We ran PBE on CuNiCl4 in Cmmm, orthorhombic (remark: without LO-TO splitting) and found that its highest Γ-point phonon frequency is 278 cm^-1.

When trigonal Te in P3221, trigonal (-0.8% (0001) biaxial strain) is calculated with PET-MAD-S 1.6+D3(BJ) (machine-learned potential) (remark: without LO-TO splitting), the highest Γ-point phonon frequency is 135 cm^-1. Experiment gives unstrained Te (trigonal, P3121) a highest zone-centre phonon of 140 cm⁻¹ (300 K, Raman scattering).

When alpha-PbO2-type GeO2 is calculated with PBE (remark: without LO-TO splitting), the highest Γ-point phonon frequency is 753 cm^-1. Measurements on GeO2 (rutile, P42/mnm) find a highest zone-centre phonon of 870 cm⁻¹ (single crystal, B2g, Raman).

We ran LDA on layered LiNbO2 (remark: without LO-TO splitting) and found that its highest Γ-point phonon frequency is 721 cm^-1.

We ran r²SCAN on BeSc2P2Te in P-6m2, hexagonal (remark: without LO-TO splitting) and found that its highest Γ-point phonon frequency is 910 cm^-1.

When Zr3Hf in Pm-3m is calculated with PBE (remark: without LO-TO splitting), the highest Γ-point phonon frequency is 169 cm^-1.

When ordered AlAs0.5Sb0.5 in R3m, rhombohedral (+2% (11-20) biaxial strain) is calculated with PET-OMAD-S (machine-learned potential) (remark: without LO-TO splitting), the highest Γ-point phonon frequency is 333 cm^-1.

We ran PBEsol on YPtBi in F-43m (-1.5% biaxial strain in the (111) plane) (remark: without LO-TO splitting) and found that its highest Γ-point phonon frequency is 171 cm^-1.

When TiTaRuCu in P4mm is calculated with PBE (remark: without LO-TO splitting), the highest Γ-point phonon frequency is 264 cm^-1.

When Sr2MnVO6 in P4/mmm, tetragonal is calculated with PET-OMat-S (machine-learned potential) (remark: without LO-TO splitting), the highest Γ-point phonon frequency is 617 cm^-1.

When ordered Ga0.5Al0.5P in R3m, rhombohedral (+4.5% (0001) biaxial strain, out-of-plane dimension fixed) is calculated with PBEsol (remark: without LO-TO splitting), the highest Γ-point phonon frequency is 400 cm^-1.

When Bi3Sb in R3m is calculated with PBEsol+D3(BJ) (remark: without LO-TO splitting), the highest Γ-point phonon frequency is 133 cm^-1.

When Ta2Nb4C3 in Cm, monoclinic is calculated with MACE-MPA-0 (machine-learned potential) (remark: without LO-TO splitting), the highest Γ-point phonon frequency is 593 cm^-1.

When Li2TaOsSe6 in R3 is calculated with MACE-MPA-0 (machine-learned potential) (remark: without LO-TO splitting), the highest Γ-point phonon frequency is 309 cm^-1.

We ran PET-OMat-S (machine-learned potential) on Sn3C2Ge in Cm (remark: without LO-TO splitting) and found that its highest Γ-point phonon frequency is 540 cm^-1.

When TiAl in P-6m2, hexagonal (+0.8% (11-20) biaxial strain) is calculated with PBE (remark: without LO-TO splitting), the highest Γ-point phonon frequency is 328 cm^-1.